DFT results

According to HSE06, HgGe5Si2SbAs (space group Imm2) has a computed bandgap of 0.00 eV. According to HSE06, YGe2Si6O (space group R-3m) has a computed bandgap of 1.15 eV. At the HSE06 level, lutetium(III) phosphate (space group Cmcm) shows a computed bandgap of 7.68 eV. In experiments on LuPO4 (I41/amd), the band gap is 8.3 eV. At the PBEsol level, C14 Be2Mo shows a computed bandgap of 0.00 eV. At the HSE06 level, Sr4Dy2NiAl2O11 (space group Immm) (remark: 4f levels left out) shows a computed bandgap of 3.87 eV. At the r2SCAN level, ZnSrBaTe3 (space group Pnma) shows a computed bandgap of 1.89 eV. At the HSE06+D3 level, boron monosulfide (space group R3m) shows a computed bandgap of 2.78 eV. Measurements on BS (rhombohedral layered r-BS, R-3m) find a band gap of 3.1 eV (powder, 300 K, UV-visible absorption spectroscopy). At the HSE06 level, Ga3OCl5 (space group P-1) shows a computed bandgap of 4.76 eV. According to r2SCAN+rVV10, Ag2In4Se7 (space group C2) has a computed bandgap of 0.68 eV. According to G0W0 with spin-orbit coupling, B2SbP (space group I-42d) has a computed bandgap of 1.60 eV. At the r2SCAN+rVV10 level, Mg3H4O (space group Cmcm) shows a computed bandgap of 4.35 eV. According to r2SCAN, AlFe5S8 (space group R-3m) has a computed bandgap of 0.00 eV. At the HSE06 level, Ta7O19B (space group Pm) shows a computed bandgap of 3.77 eV. According to HSE06, Al6Ni5O14 (space group P-1) has a computed bandgap of 4.56 eV. At the HSE06 level, CoLaTeO6 (space group P6322) shows a computed bandgap of 4.62 eV. According to HSE06, PtPd3Cs2Se6 (space group R-3m) has a computed bandgap of 1.98 eV. According to HSE06, Li2Sr8O17 (space group I4/mmm) has a computed bandgap of 4.94 eV. According to HSE06, ZrBiSrCs3Te3 (space group P21/c) has a computed bandgap of 1.92 eV. According to HSE06, Cu2HgSiTe3Se (space group Cm) has a computed bandgap of 0.71 eV. At the HSE06 level, iridium diphosphide (space group P21/c) shows a computed bandgap of 1.28 eV. Experimentally, IrP2 (P21/c) has an optical gap of 1.1 eV (298 K). At the HSE06 level, InCd2AgSb4 (space group Pc) shows a computed bandgap of 0.23 eV. According to HSE06, 2H epsilon-gallium monoselenide has a computed bandgap of 1.64 eV. Experimentally, GaSe (P-6m2) has a band gap of 2.1 eV (layered bulk, photoluminescence). At the GW (G₀W₀@r2SCAN) level, BiAl2InSb2 (space group I-4m2) (start: r²SCAN) shows a computed bandgap of 1.02 eV. At the r2SCAN level, PdBa2O3 (space group Immm) shows a computed bandgap of 0.29 eV. At the HSE06 level, Sn2Cs2Te5 (space group C2/c) shows a computed bandgap of 1.65 eV. At the HSE06 level, Ru2BaO6 (space group P-31m) shows a computed bandgap of 2.20 eV. According to r2SCAN, CdBiBa2O6 (space group R-3) has a computed bandgap of 0.00 eV. According to HSE06, Al4Si4C7 (space group P-3m1) has a computed bandgap of 1.84 eV. At the HSE06+D3 level, titanium(II) bromide (space group P63/mmc) (no spin) shows a computed bandgap of 0.96 eV. According to HSE06, Si3PON5 (space group Pc) has a computed bandgap of 6.02 eV. At the HSE06 level, ScCuTe2 (space group P3m1) shows a computed bandgap of 0.83 eV. According to GW (G₀W₀@r2SCAN), Au8Bi7YO24 (space group Pm) (start: r²SCAN) has a computed bandgap of 2.21 eV.